Q: What does r2SCAN with spin-orbit coupling give for CuGaSbI (space group R3m)?
A: The r²SCAN spin-splitting energy ΔE at the VBM is 1 meV, the Rashba spin-orbit coupling strength at the top of the valence band in r2SCAN is 0.05 eV Å, the r2SCAN spin splitting at the conduction band minimum is 30 meV, the Rashba parameter at the conduction band minimum (r2SCAN) is 1.55 eV Å and the proportion of conduction band edge spin polarization along one axis, r2SCAN meta-GGA is 50 %.

Task: estimate the r2SCAN+rVV10 result for K2Na3IO6 (space group C2/m).
Answer: Brillouin figure (n⁷p²/ρv)_max 32.8 10⁻⁹ m² s/kg, mean refractive index change per unit pressure 3.29 10⁻³ per GPa, highest photoelastic stress coefficient 3.2 per TPa and maximum acousto-optic figure of merit M_2 for longitudinal waves 1.00 10⁻¹⁵ s³/kg

Q: What does r²SCAN give for RbAsF6 (space group R-3)?
A: The mass density is 3.79 g/cm3, the energy above the convex hull of competing phases is -256 meV/atom and the atomisation energy per atom is 3.77 eV/atom.

Q: What does r²SCAN give for RbP4N7 (space group Pnma)?
A: The net magnetization is 0.0 Bohr magnetons per atom.

Task: estimate the r²SCAN result for Sb2O2BrCl (space group Pm, no. 6).
Answer: net magnetization 0.0 Bohr magnetons per atom

Task: estimate the r²SCAN result for ThCr2Si2-type BaRu2As2.
Answer: ρ(300 K) 28 uOhm cm
Experiment gives it a resistivity of 170 μΩ cm (polycrystal, 310 K, DC four-probe).

Task: estimate the PBEsol with the coupling to phonons result for LiAl3 (space group P6_3/mmc, no. 194).
Answer: γ 5.00 mJ/(mol K²)

Task: estimate the r²SCAN result for MgInCl3 (space group Pm-3m, no. 221).
Answer: mass density 3.31 g/cm3, energy above the convex hull of competing phases 27 meV/atom and atomisation energy per atom 3.27 eV/atom

Q: What does r²SCAN give for Ba3Ga3VSi2O14 (space group P321, no. 150)?
A: The net magnetization is 0.0 Bohr magnetons per atom.

Task: estimate the a learned potential, harmonic, on a structure that the potential relaxed and DFT didn't result for Zr2TiTcGe2 (space group Immm, no. 71).
Answer: wavenumber of the lowest-lying q = 0 optical phonon computed with an ML potential (negative for an unstable mode) 121 cm-1, ω_max(Γ) (MLIP, no LO-TO splitting) 305 cm-1, minimum phonon frequency over cell-doubling q-points with a machine-learned interatomic potential (negative values denote imaginary frequencies) -40 cm-1, MLIP minimum phonon frequency ω_min (negative if imaginary, otherwise 0) -40 cm-1 and highest phonon wavenumber calculated with a machine-learning force field 311 cm-1

Q: What does r2SCAN+rVV10 give for Hg9Se (space group R-3m, no. 166)?
A: The flat-surface absorptance averaged over the solar spectrum is 31 %, the plasmonic figure of merit −ε′/ε″ at 633 nm is 0.54 and the reflectivity at 633 nm is 65 %.

Q: What does r²SCAN give for Mg6TiAlB4 (space group P-6m2, no. 187)?
A: The mass density is 2.44 g/cm3, the energy above the convex hull of competing phases is 53 meV/atom, the atomisation energy per atom is 3.88 eV/atom and the electronic density of states at the Fermi level N(E_F) is 0.30 per eV per atom.

Task: estimate the r²SCAN result for W2ReTcB2 (space group Cm, no. 8).
Answer: enthalpy of formation -0.3 eV/atom

Q: What does r²SCAN give for tetragonal indium monotelluride (space group I4/mcm, no. 140)?
A: The net magnetization is 0.0 Bohr magnetons per atom.

Task: estimate the r²SCAN result for WMoN4 (space group P-6m2).
Answer: volume 10 A^3/atom

Q: What does r²SCAN give for CaCu2Zn3 (space group P6/mmm, no. 191)?
A: The flat-surface absorptance averaged over the solar spectrum is 22 %, the plasmonic figure of merit −ε′/ε″ at 555 nm is 1.91, the reflectivity at 555 nm is 77 %, the daylight transmittance at a film thickness of 10 nm is 46 %, the polarised reflectance contrast ΔR at 555 nm is 8 points and the principal plasma energy ratio ħω_p,mid/ħω_p,max is 0.74.

Task: estimate the r²SCAN result for CaRhIn2 (space group Cmcm, no. 63).
Answer: mass density 6.97 g/cm3, energy above the convex hull of competing phases -33 meV/atom, atomisation energy per atom 3.71 eV/atom and electronic density of states at the Fermi level N(E_F) 0.46 per eV per atom

Q: What does PBEsol, for the best-conducting or the mean polarisation give for Zr2InC MAX phase (space group P63/mmc) (wavelength: 450, thickness: 10)?
A: The energy of the first plasmon for the polarisation of highest conductivity or averaged over polarisations is 15.28 eV.

Q: What does a model fitted to full electron-phonon transport (PBEsol, on bands fitted to HSE06's) give for β-gallium(II) sulfide?
A: The n-type PF_max (averaged over directions, model fitted to full electron-phonon matrix elements) is 18 μW/(cm K²).

Q: What does r²SCAN give for Sr3SnS4 (space group R3m, no. 160)?
A: The average effective mass of the heavier carrier is 0.47 mₑ.

Q: What does r2SCAN+rVV10 give for KMgPO4 (space group Pna21)?
A: The mass density is 2.67 g/cm3, the energy above the convex hull of competing phases is 6 meV/atom and the atomisation energy per atom is 5.27 eV/atom.

Q: What does rev-vdW-DF2 give for CaICl (calcium chloride iodide) (space group P3m1, no. 156)?
A: The enthalpy of formation is -2.1 eV/atom.

Task: estimate the PBE+D3 result for BiCl (bismuth monochloride) (space group C2/m, no. 12).
Answer: electron effective mass in the lightest direction 0.14 mₑ, m*_e along the heaviest axis 1.81 mₑ, m*_DOS,e 0.27 mₑ, interband spacing to the next-higher band at the electron band edge 0.09 eV, smallest vertical gap to the next band up among states near the conduction band edge 0.01 eV and hole effective mass in the lightest direction 0.13 mₑ

Q: What does HSE give for GaTeBr (space group Pnnm, no. 58)?
A: The calculated energy gap is 2.9 eV.